Sr2Mn3(HPO4)2(PO4)2 (P21/c): theory against experiment

### Volume
| source | value | notes |
|---|---|---|
| expt. | 12.03 Å³/atom | 296 K, diffraction |
| r2SCAN+U | 12.05 Å³/atom | calculated |